Calculated properties

Cu3PSSe3 (No. 8) by PET-OMat-S (machine-learned potential) -> volume 20.1 Å³ per atom
Hg3SSe2 (P3m1), -2.4% uniaxial strain along [11-20] by DFT (PBEsol) -> volume 27.5 Å³ per atom
Mg2SeTe (R-3m), at 1 GPa by PET-OMAD-S (machine-learned potential) -> mean lattice thermal conductivity at 300 K 3.269 W/(m K), lattice thermal conductivity across the c axis at 300 K 3.122 W/(m K), lattice thermal conductivity along the c axis at 300 K 3.564 W/(m K), mean lattice thermal conductivity at 300 K with a single isotope of each element 3.324 W/(m K)
Cl3F (No. 36) by DFT-LDA -> volume 20.1 Å³ per atom
B2PN (I-42d) by GFN1-xTB (tight binding) -> volume 8.7 Å³ per atom
Ba6Se3TeS2 (No. 12) by r2SCAN+D4 -> static dielectric constant 13.3
scheelite-type lutetium vanadate, pressure: 20 GPa by HSE12s -> calculated smallest direct gap 4.827 eV; vs measured: LuVO4 (I41/amd): optical gap 3.76 eV (at an unstated temperature, by optical absorption, on a single crystal)
silver rhodium fluoride AgRhF4 (No. 65) by r2SCAN+D3(BJ)-ATM -> formation energy -1.55 eV per atom
Pb2AsI (No. 166) by r2SCAN meta-GGA -> lattice constant a 4.430 Å, lattice constant c 23.54 Å, density 7.673 g/cm³, mean distance to the nearest neighbour 3.114 Å
HfTaSi2P2 (No. 99) by AM05 -> volume 15.4 Å³ per atom
Sc-Zr-Rh compound ScZrRh6 (No. 123) by HSE12 -> calculated band gap 0.00 eV
lutetium yttrium oxide Lu5YO9 (No. 156) by HSE06 hybrid DFT -> calculated smallest direct gap 5.605 eV
Zr-Bi compound Zr3Bi2 (No. 166), in the unit cell of Ti3Bi2 by DFT (PBEsol) -> lowest optical phonon at the zone centre (negative if imaginary) 64.76 cm⁻¹
yttrium zinc antimonide Y2ZnSb4 (No. 115) by optPBE-vdW -> volume 27.0 Å³ per atom
ordered CdS0.6Se0.4 (No. 160) by GW (G₀W₀@PBEsol) -> calculated smallest direct gap 1.337 eV
ZrMoN2 (P312) by r2SCAN meta-GGA -> volume 11.1 Å³ per atom
Al2MnS2Se2 (No. 1) by PBEsol+SOC -> largest spin moment on one atom 4.264 μB, largest orbital moment on one atom, in size 0.010 μB
ordered WTe1.25Se0.75 (No. 8) by optB88-vdW (remark: doubtful: it includes the strain energy of another functional's geometry) -> formation energy -0.15 eV per atom
CaAl2O4 (P21/m), +2.4% uniaxial strain along [100] by r2SCAN meta-GGA (remark: without LO-TO splitting) -> highest zone-center phonon 767 cm⁻¹
WReS3Te (P3m1) by HSE06+D3(BJ) -> elastic constant C33 90.96 GPa, elastic constant C44 25.89 GPa, Poisson's ratio (Hill average) 0.223
Sr3BPO3 (No. 194), in the unit cell of Ba3BPO3 by HSE06 hybrid DFT -> calculated band gap 2.29 eV
Ag-Cu-Al compound AgCu2Al (No. 123) by r2SCAN meta-GGA -> resistivity times mean free path, ρλ (in the basal plane) 8.104 10⁻¹⁶ Ω m², resistivity times mean free path, ρλ (along c) 7.375 10⁻¹⁶ Ω m²
WTa3CN3 (No. 6) by PET-OMAD-S (machine-learned potential) -> lowest optical phonon at the zone centre (negative if imaginary) 144.6 cm⁻¹
zirconium scandium gallium nitride Zr6ScGa2N3 (No. 12) by DFT (PBEsol) -> bulk modulus 130 GPa